Simulation summary

| Formula | Space group | System | measured | Functional | Remark | Result |
|---|---|---|---|---|---|---|
| MgGeSi2N4 | I-4 | - | - | PET-MAD-S 1.6 (machine-learned potential) | - | elastic constant C11 239.8 GPa; elastic constant C12 62.09 GPa; elastic constant C13 130.3 GPa; elastic constant C33 172.6 GPa; elastic constant C44 -3953 GPa |
| CaCu5-type YCo5 | - | (0001) biaxial strain, ε = +0.75% | unstrained YCo5 (CaCu5 type, P6/mmm): density 7.618 g/cm³ (X-ray density); unstrained YCo5 (P6/mmm): a = 4.942, c = 3.976 Å (diffraction) | DFT (PBEsol) | - | lattice constant a 4.875 Å; lattice constant c 3.874 Å; density 7.990 g/cm³; mean distance to the nearest neighbour 2.464 Å; shortest distance from Y to its first shell of neighbours 2.814 Å; longest distance from Y to its first shell of neighbours 3.113 Å |
| Li3Fe3TiO8 | R-3m, no. 166 | - | - | DFT (r2SCAN) | - | net moment 0.33 μB per atom |
| SrCaTi2O6 | P4/mmm | on the lattice of SrCaHf2O6 | - | DFT (PBEsol) | doubtful | hole mass (harmonic mean over directions) 1.241 m_e |